Calculated properties

ScInAg2O4 (#164); HSE06; calculated smallest direct gap 2.940 eV
TaNbN2 (P-6m2), P-6m2 order with 25% unlike pairs; WC; density of states N(E) averaged over approximately E_F ± 0.4 eV 0.189 states/eV per atom
Ag (silver); EAM (force field); ΔE relative to P63/mmc -0.17 meV per atom
Fe2ScLiO4 (#123), at 2 GPa; PBE; magnetic moment per atom 0.68 μB/atom
KLuS2 (R-3m); r2SCAN (remark: without LO-TO splitting); top zone-centre optical mode 286 cm-1 [lab value: highest zone-centre phonon 287 cm⁻¹ (single crystal, 300 K, Raman)]
Pd4GeSi3 (#6); MACE-MPA-0 (machine-learned potential); ΔE_f -0.52 eV/atom
Pd2TeSeS2 (#4), at 8 GPa; rVV10; longest S bond length in the first coordination shell 2.573 angstrom; change in cell volume -15.10 %
K3PCl6 (Fm-3m); MACE-MPA-0 (machine-learned potential); frequency of the lowest Γ-point optical mode (negative values denote imaginary frequencies) -62.85 cm-1
SbO (#221); r2SCAN; density 6.899 g/cm3; mean nearest-neighbour distance 2.317 angstrom; unit-cell parameter a 4.633 angstrom; mean Sb-site bond distance (CN = 4) 2.317 angstrom
BaSrNbZrO6 (Pmmm); r2SCAN; density of states N(E) averaged over approximately E_F ± 0.2 eV 0.257 states/eV per atom
AlNbTiC (#164), +1.2% uniaxial strain along [1-100]; PBE; average volume per atom 14.5 A^3/atom
NbHfSr2O6 (#123); PBEsol; ΔE_f -3.20 eV/atom
GaCo3Zr2 (#194); PBE; magnetic moment per atom 0.00 μB/atom
MgGeN2 (magnesium germanium nitride) (#156), -0.75% biaxial strain in the (0001) plane; LDA; average volume per atom 11.5 A^3/atom
Rb2TeCl3Br3 (#160), +1.5% uniaxial strain along [11-20]; PBEsol; length of lattice vector c 18.00 angstrom; density 3.680 g/cm3; mean nearest-neighbour distance 2.847 angstrom; distance from chlorine to the closest atom in its first coordination shell 2.543 angstrom; longest Cl bond length in the first coordination shell 2.546 angstrom; average transverse strain -0.388 %
δ-vanadium nitride; PW91; density of states N(E) averaged over approximately E_F ± 0.2 eV 0.871 states/eV per atom; average Fermi velocity 4.253 10⁵ m/s; E − E(WC-type) 181.3 meV per atom
AlSc3N4 (#13); MACE-MPA-0 (machine-learned potential); relative energy vs. I4/mmm ordering -24.85 meV per atom
In6Ag4Rb (#187); SevenNet-l3i5 (machine-learned potential); incompressibility 38 GPa
Sn2GeSiO8 (#6), +1% biaxial strain in the (001) plane; GW (G₀W₀@PBE); calculated band gap E_g 2.65 eV
MoTe2 (molybdenum ditelluride), 2D form, +1.6% uniaxial strain in its plane, at right angles to a shortest lattice vector, other dimensions held; r2SCAN (remark: without LO-TO splitting); top zone-centre optical mode 291 cm-1
NaH4BO4 (P21/c), at 1 GPa; PBE0@PBE; calculated smallest direct gap 7.899 eV
LaZrSr2O6 (#225); MACE-MPA-0 (machine-learned potential); frequency of the lowest Γ-point optical mode (negative values denote imaginary frequencies) -211.7 cm-1
tetragonal lead titanate (#99), at 16 GPa; MACE-MPA-0+D3(BJ) (machine-learned potential); average volume per atom 11.5 A^3/atom [lab value: PbTiO3 (P4mm) at ambient pressure: volume 12.63 Å³/atom (diffraction)]
NiPtSi (#216); LDA; density of states N(E) averaged over approximately E_F ± 0.2 eV 0.578 states/eV per atom; average Fermi velocity 6.919 10⁵ m/s
Ga2Sc3N5 (#139), +2.4% biaxial strain in the (001) plane, other dimensions held; PBE; average in-plane stress (σ_xx + σ_yy)/2 (tensile > 0) 9.131 GPa
Al2VO4F (#145); PBE+U; magnetic moment per atom 0.25 μB/atom
AlB2Sb3 (#156); r2SCAN (remark: doubtful: it includes the strain energy of another functional's geometry); ΔE_f 0.51 eV/atom
beta-Si3N4 (P63/m), -1% biaxial strain in the (0001) plane; GFN1-xTB (tight binding); average volume per atom 11.2 A^3/atom [lab value: unstrained Si3N4 (P63/m): volume 10.39 Å³/atom (200 K, diffraction)]
Ti3ZrN4 (#221), -1% uniaxial strain along [001]; r2SCAN; density of states N(E) averaged over approximately E_F ± 0.2 eV 0.404 states/eV per atom
BaAl2Te4 (I422); GW (G₀W₀@PBE); calculated smallest direct gap 2.661 eV
Ga3P2As (P3m1); PET-OMat-S (machine-learned potential); average volume per atom 21.8 A^3/atom
beta-Ge3N4 (P63/m), +1% biaxial strain in the (0001) plane; HSE06@PBE; calculated band gap E_g 3.36 eV